{"compound": "Pd2AgSb", "system": "(110) film, about 9 Å thick (on the ordered crystal's own axes), with Cu for the outermost Ag", "method": "r2SCAN meta-GGA", "computed E_gap [eV]": 0.00}
{"compound": "monoclinic Ti3Nb2C5", "space_group": "C2/m", "system": "(110) surface, 8.7 Å slab", "method": "HSE06 hybrid DFT", "computed E_gap [eV]": 0.00}
{"compound": "SnHgS2", "space_group": "P-3m1", "method": "TASK", "computed E_gap [eV]": 0.82}
{"compound": "LiI", "space_group": "Fm-3m", "system": "(110) surface, 4.2 Å film", "method": "sX-LDA", "computed E_gap [eV]": 4.38, "observed": "bulk LiI (Fm-3m): band gap 5.9 eV"}
{"compound": "monoclinic Zr2HfBa2O8", "space_group": "C2/m", "method": "DSH", "computed E_gap [eV]": 6.95}
{"compound": "Zr4CoNi3Bi4", "space_group": "P-43m", "method": "HSE06 hybrid DFT", "computed E_gap [eV]": 0.00}
{"compound": "rhombohedral Ga2InRhSc4", "space_group": "R-3m", "system": "(10-10) surface, 4.1 Å slab", "method": "HSE06 hybrid DFT", "computed E_gap [eV]": 0.00}
{"compound": "VNb4C5", "system": "(110) slab, approx. thickness: 9 Å, orientation: {321} (parent cubic basis)", "method": "HSE06 hybrid DFT", "computed E_gap [eV]": 0.00}
{"compound": "monoclinic ordered HfS1.5Te0.5", "space_group": "C2/m", "method": "HSE06+D3", "computed E_gap [eV]": 0.50}
{"compound": "AlSI", "space_group": "Pmn21", "method": "r²SCAN+D3(BJ)", "computed E_gap [eV]": 1.69}
{"compound": "monoclinic Sn4Au4Cu3Ag", "space_group": "C2/m", "method": "r2SCAN meta-GGA", "computed E_gap [eV]": 0.00}
{"compound": "orthorhombic WSrO4", "space_group": "Cmc2_1", "system": "(110) surface, 3.7 Å slab", "method": "HSE06 hybrid DFT", "computed E_gap [eV]": 6.25}
{"compound": "hexagonal Al2Ti", "space_group": "P6_3/mmc", "method": "HSE06 hybrid DFT", "computed E_gap [eV]": 0.00}
{"compound": "Ti3W2Zn", "system": "(110) film, about 9 Å thick, with Hf for the outermost Ti", "method": "HSE06 hybrid DFT", "computed E_gap [eV]": 0.00}
{"compound": "monoclinic ordered In0.75Ga0.25P0.25Sb0.75", "space_group": "Cm", "method": "OFR2", "computed E_gap [eV]": 0.00}
{"compound": "orthorhombic CrB4", "space_group": "Immm", "method": "DFT (PBEsol)", "computed E_gap [eV]": 0.00}
{"compound": "rhombohedral GaPd2Ba", "space_group": "R-3m", "system": "(10-10) surface, 7.6 Å slab", "method": "HSE06 hybrid DFT", "computed E_gap [eV]": 0.00}
{"compound": "orthorhombic Rh5SrP2", "space_group": "Immm", "method": "DFT (PBEsol)", "computed E_gap [eV]": 0.00}
{"compound": "trigonal ordered Hf1.5Zr0.5CSn", "space_group": "P3m1", "system": "(11-20) surface, 5.0 Å slab", "method": "DFT (PBEsol)", "computed E_gap [eV]": 0.00}
{"compound": "monoclinic ordered Ba0.5Sr0.5HBr2", "space_group": "Pm", "method": "DFT-LDA", "computed E_gap [eV]": 4.47}
{"compound": "Ag3ZnIn3", "space_group": "P63/mmc", "system": "(0001) surface, 11.1 Å film", "method": "r²SCAN+D3(BJ)-ATM", "computed E_gap [eV]": 0.00}
{"compound": "monoclinic CdAg2GeSe3Te", "space_group": "Cm", "system": "(010) surface, 4.2 Å slab", "method": "HSE06 hybrid DFT", "computed E_gap [eV]": 2.53}
{"compound": "tetragonal PtRh3", "space_group": "I4/mmm", "method": "PBEsol+DMFT", "computed E_gap [eV]": 0.00}
{"compound": "trigonal NiPt2Ti3Ge3", "space_group": "P3m1", "system": "(11-20) surface, 4.1 Å slab", "method": "N12-SX", "computed E_gap [eV]": 0.69}
{"compound": "orthorhombic AgS2", "space_group": "Fmmm", "method": "rVV10", "computed E_gap [eV]": 0.00}
{"compound": "tetragonal SnMgNa2Se4", "space_group": "I-4", "system": "(100) surface, 10.3 Å slab", "method": "HISS", "computed E_gap [eV]": 3.03}
{"compound": "hexagonal Co3U2Si", "space_group": "P6_3/mmc", "system": "(10-10) surface, 13.1 Å slab", "method": "optPBE-vdW", "computed E_gap [eV]": 0.00}
{"compound": "tetragonal WCr3Ta4N4", "space_group": "I4mm", "method": "DFT (PBEsol)", "computed E_gap [eV]": 0.00}
{"compound": "hexagonal Al3Cu2NiZr3", "space_group": "P-62m", "system": "(10-10) surface, 11.2 Å slab", "method": "BEEF-vdW", "computed E_gap [eV]": 0.00}
{"compound": "hexagonal GaAu2Y3Mg3", "space_group": "P-62m", "system": "(10-10) surface, 13.1 Å slab", "method": "r²SCAN+SOC", "computed E_gap [eV]": 0.00}
{"compound": "trigonal Al2TiSr3O9", "space_group": "P-3m1", "method": "WC", "computed E_gap [eV]": 0.00}
{"compound": "SrNb2O6", "space_group": "C2/m", "method": "HSE06 hybrid DFT", "computed E_gap [eV]": 5.16, "observed": "SrNb2O6 (P21/c): band gap 4.18 eV (powder, UV-vis diffuse reflectance absorption edge)"}